* As1 Cr1 Te1 in Pca2<sub>1</sub>, (100)-oriented surface, 9.4-Å-thick slab: HSE12 computed band gap 0.7 eV
* ordered In<sub>0.25</sub>Ga<sub>0.75</sub>P<sub>0.75</sub>Sb<sub>0.25</sub> in Cm: HSE06 computed band gap 0.2 eV
* westerveldite (FeAs): HSEsol (remark: not the ground state) computed band gap 0.0 eV; vs observed: band gap = 0 eV (metallic, no gap)
* La2ZrTiSi2 in P-4m2: vdW-DF2 computed band gap 0.0 eV